Computed values

compound; symmetry; system; method; remark; result; measured
CaHgAs; P63/mmc; -; GGA-PBEsol; doubtful: the cell is unstable against strain in DFT; "C11 54.82 GPa; C12 114.4 GPa; C13 24.16 GPa; C33 47.62 GPa; C44 23.65 GPa"; -
NaNiO₂ (sodium nickel dioxide); P2₁/c; under biaxial strain of +2% in the (001) plane; GGA-PBEsol; -; V/N 10.0 Å3/atom; unstrained NaNiO2 (C2/m): volume = 9.98 Å³/atom (diffraction)
stishovite (silicon(IV) oxide); -; -; PBE0@PBE; -; theoretical E_g (direct) 7.900 eV; optical gap = 8.75 eV (single crystal, 290 K, optical absorption threshold)
calcium gold nitride (Ca₂AuN); Fm3̄m; at p = 7.5 GPa; GGA-PBE; doubtful: the gap is so narrow that the bands may be inverted; electron effective mass m* 0.13 m_0; -
proustite (silver orthothioarsenite); -; -1.5% uniaxial deformation along [0001]; HSE06@PBE; -; theoretical E_g (direct) 2.326 eV; unstrained Ag3AsS3 (R3c): smallest direct gap = 2.17 eV (optical absorption)
tin germanide (SnGe₃); P6̄m2; under biaxial strain of -1% in the (0001) plane; PET-MAD-S 1.6+D3(BJ) (machine-learned potential); -; "E(ε) − E(0) 1.862 meV/atom; mean in-plane stress (negative in compression) -1.178 GPa"; -
B2 potassium iodide; -; under biaxial strain of +0.8% in the (110) plane; HSE06@PBE; -; theoretical band-gap energy 4.29 eV; unstrained KI (rocksalt, Fm-3m): band gap = 6.0 eV
WSeTe; -; sheet, +2.25% uniaxial strain along the shortest lattice vector, other dimensions fixed; HSE06@PBE; -; theoretical E_g (direct) 1.817 eV; -
Al4As3Sb; R3m; -; GGA-PBE; -; lowest Γ-point phonon frequency excluding acoustic modes (imaginary reported as negative) 48.33 cm^-1; -
scandium tantalum boride (ScTaB₂); Pmn2₁; under biaxial strain of +1.5% in the (010) plane; DFT-LDA; -; D(E) averaged from about 0.2 eV below to about 0.2 eV above E_F 0.532 states/eV per atom; -
Y₂CdS₄ thiospinel; -; at p = 1 GPa; GGA-PBEsol; doubtful; "average ε_∞ 6.491; n_∞ (orientational average) 2.548"; -
C15 MgCu₂; -; -; DFT-LDA; -; D(E) averaged from about 0.2 eV below to about 0.2 eV above E_F 0.405 states/eV per atom; -
titanium molybdenum nitride (Ti₂MoN₃); P3̄m1; -; PET-OMAD-S (machine-learned potential); -; "C44 157.5 GPa; Poisson's ratio (Hill) 0.312; isotropic aggregate V_P 8.090 km s⁻¹; transverse acoustic velocity v_T in polycrystalline form 4.227 km s⁻¹; θ_D from the mean sound velocity 665.6 K"; -
intermetallic CrGa₄; Immm; -; GGA-PBE; not the ground state; "D(E) averaged from about 0.2 eV below to about 0.2 eV above E_F 0.551 states/eV per atom; spin polarization near the Fermi level 8.91 %; largest on-site spin moment 2.901 μ_B"; -
indium gallium selenide (InGaSe₂); P3̄m1; -; PBE+D3(BJ); -; "C13 10.93 GPa; C33 36.17 GPa; C44 8.94 GPa"; -
molybdenum tungsten sulfide (MoWS₄); P6̄m2; under biaxial strain of -0.8% in the (0001) plane; GFN1-xTB (tight binding); doubtful: it relaxed to a cell whose proportions differ from the given one's by over 8%; "harmonic average of the effective mass of holes over crystal directions 0.765 m_0; E(ε) − E(0) 1.474 meV/atom; mean in-plane stress (negative in compression) -1.747 GPa"; -